Q: What does PET-OMat-S (machine-learned potential) give for monoclinic hafnium titanate (Cm, no. 8) (under uniaxial strain of +1% in the [010] direction)?
A: The energy difference ΔE with respect to the unstrained lattice is 0.793 meV/atom and the applied uniaxial stress (σ > 0 for tension) is 1.879 GPa.

Task: estimate the optB88-vdW result for trigonal HgSiNBi (P3m1, no. 156).
Answer: Debye temperature Θ_D from the average sound velocity 126.5 K

Q: What does SevenNet-0 (machine-learned potential) give for NiMo (P4/mmm)?
A: The volume is 13.3 Å3/atom.

Task: estimate the r2SCAN meta-GGA result for tetragonal In4P2AsSb (P-4m2, no. 115) (+1.5% biaxial strain parallel to (001)).
Answer: frequency of the lowest Γ-point optical mode (negative values denote imaginary frequencies) 43.73 1/cm

Task: estimate the PBE+D3(BJ) result for monoclinic In3GaTeSe3 (Pm, no. 6).
Answer: volume 29.4 Å3/atom

Task: estimate the SevenNet-l3i5 (machine-learned potential) result for cubic Mn4Te3Se (Pm-3m, no. 221) (remark: not the ground state).
Answer: Hill shear modulus 22.21 GPa, isotropic Young's modulus in the Voigt–Reuss–Hill (VRH) scheme 55.15 GPa, c11 67.56 GPa, c12 19.59 GPa and c44 21.10 GPa

Q: What does r²SCAN+D3(BJ) give for monoclinic niobium ditelluride (+1.6% biaxial strain parallel to (001))?
A: The volume is 27.0 Å3/atom.
Experiment gives unstrained NbTe2 (C2/m) a volume of 26.20 Å³/atom (diffraction).

Task: estimate the DFT (PBE) result for orthorhombic ReMn3Ru2Si3 (Amm2, no. 38).
Answer: maximum local spin moment 3.250 Bohr magnetons

Task: estimate the DFT (PBE) result for monoclinic Al3Ga3As4Sb2 (Cm, no. 8).
Answer: E_form -0.31 eV per atom

Task: estimate the r²SCAN+rVV10 result for tetragonal CoNi4Si10 (I4/mmm, no. 139).
Answer: density of states within about 0.4 eV of the Fermi energy 0.193 states/eV per atom

Q: What does r²SCAN+rVV10 give for rhombohedral Ca2SrP2O8 (R-3m, no. 166) (under uniaxial strain of +1.2% in the [0001] direction)?
A: The energy difference ΔE with respect to the unstrained lattice is 1.026 meV/atom and the applied uniaxial stress (σ > 0 for tension) is 2.429 GPa.

Task: estimate the DFT (PBE) result for rhombohedral GaAlP2 (R3m, no. 160) (with the lattice vectors of GaAlAs2).
Answer: frequency of the lowest Γ-point optical mode (negative values denote imaginary frequencies) 102.4 1/cm